GGA-PBEsol predicts that LaAuSn [P6₃mc] (lattice fixed to that of SmAuSn) has a mean nearest-neighbor separation of 2.898 angstrom and an average La-site bond length (14 nearest neighbors) of 3.371 angstrom.
GGA-PBEsol predicts that TiNiAl₂ [I4/mmm] (uniaxial [001] strain of +3%) has a magnetization M of 0.00 μB/atom.
GFN1-xTB (tight binding) gives Ge₇C [P4̄3m] (remark: without LO-TO splitting) a highest Γ-point phonon frequency of 311 1/cm.
GGA-PBE gives Na₂Au [I4/mcm] a mean density of states in a window of roughly ±0.2 eV centred on E_F of 0.290 states/eV per atom.
WC predicts that wurtzite GaAs has a volume per atom of 23.1 A^3/atom. In the lab, GaAs (F-43m) shows a volume of 22.59 Å³/atom (diffraction).
GGA-PBE predicts that HfZr₂CN₂ [I4mm] ((001) biaxial strain, ε = +0.8%) has an a-axis lattice constant of 3.285 angstrom, a c of 13.86 angstrom, a D_calc of 8.902 g/cm³, a mean nearest-neighbor separation of 2.290 angstrom, a shortest Zr nearest-neighbour distance of 2.298 angstrom and a maximum distance from Zr to its first-shell neighbors of 2.356 angstrom.
PBE+D3(BJ) predicts that WReS₂Se₂ [R3m] has a D_calc of 8.880 g/cm³, a mean nearest-neighbor separation of 2.443 angstrom, an a-axis lattice constant of 3.190 angstrom, a c of 37.70 angstrom and an average W-site bond length (6 nearest neighbors) of 2.468 angstrom.
DFT-LDA gives zinc-blende AlP [F-43m] (-1% biaxial strain in the (110) plane) a ΔE vs. the undeformed cell of 2.323 meV/atom and an average in-plane stress (tensile positive) of -1.819 GPa.